First-principles data

compound  symmetry  method  remark  highest Γ-point phonon frequency [cm⁻¹]  measured
rhombohedral chromium(III) sulfide  R-3, No. 148  PBEsol+U  without LO-TO splitting  367  highest zone-centre phonon 363.5 cm⁻¹ (powder, Raman)
HfTiS6  Pm, No. 6  r2SCAN+rVV10  without LO-TO splitting  573  -